First-principles data

Mo₂YLaN₆ (Pm, no. 6), uniaxial strain ∥ [001]: -1.2%
functional: r²SCAN
remark: without LO-TO splitting
highest-frequency Γ mode without LO–TO splitting: 945 cm⁻¹

Ba3PtO4 (I4/mmm)
functional: r²SCAN
remark: without LO-TO splitting
highest-frequency Γ mode without LO–TO splitting: 625 cm⁻¹

In3Al2P4Bi (R3m)
functional: GFN1-xTB (tight binding)
remark: without LO-TO splitting
highest-frequency Γ mode without LO–TO splitting: 356 cm⁻¹

ZnPtNb (Cmcm, no. 63)
functional: GGA-PBEsol
remark: without LO-TO splitting
highest-frequency Γ mode without LO–TO splitting: 215 cm⁻¹

wurtzite-derived MoZn₃N₄
functional: GGA-PBEsol
remark: without LO-TO splitting
highest-frequency Γ mode without LO–TO splitting: 836 cm⁻¹

Zr₃HfN (Pm-3m, no. 221)
functional: PET-OMAD-S (machine-learned potential)
remark: without LO-TO splitting
highest-frequency Γ mode without LO–TO splitting: 499 cm⁻¹

chalcostibite CuSbS₂ (Pnma, no. 62), uniaxial strain ∥ [100]: +3.6%
functional: HSE
remark: without LO-TO splitting
highest-frequency Γ mode without LO–TO splitting: 344 cm⁻¹
measured: CuSbS2 (orthorhombic chalcostibite, Pnma): highest zone-centre phonon = 332 cm⁻¹ (film, Raman spectroscopy)

Cu₃LiSSe (P3m1, no. 156)
functional: PET-OMAD-S (machine-learned potential)
remark: without LO-TO splitting
highest-frequency Γ mode without LO–TO splitting: 421 cm⁻¹

ordered In₀.₆Ga₀.₂Al₀.₂Sb (Imm2, no. 44)
functional: GGA-PBEsol
remark: without LO-TO splitting
highest-frequency Γ mode without LO–TO splitting: 307 cm⁻¹

NbCuNi6 (Cmmm), -1% biaxial strain in the (001) plane
functional: GGA-PBEsol
remark: without LO-TO splitting
highest-frequency Γ mode without LO–TO splitting: 290 cm⁻¹

Ba4H4At3Br (I4mm)
functional: GGA-PBEsol
remark: without LO-TO splitting
highest-frequency Γ mode without LO–TO splitting: 866 cm⁻¹

MgCa₂N₂ (C2/m, no. 12), +0.5% (001) biaxial strain
functional: GGA-PBEsol
remark: without LO-TO splitting
highest-frequency Γ mode without LO–TO splitting: 558 cm⁻¹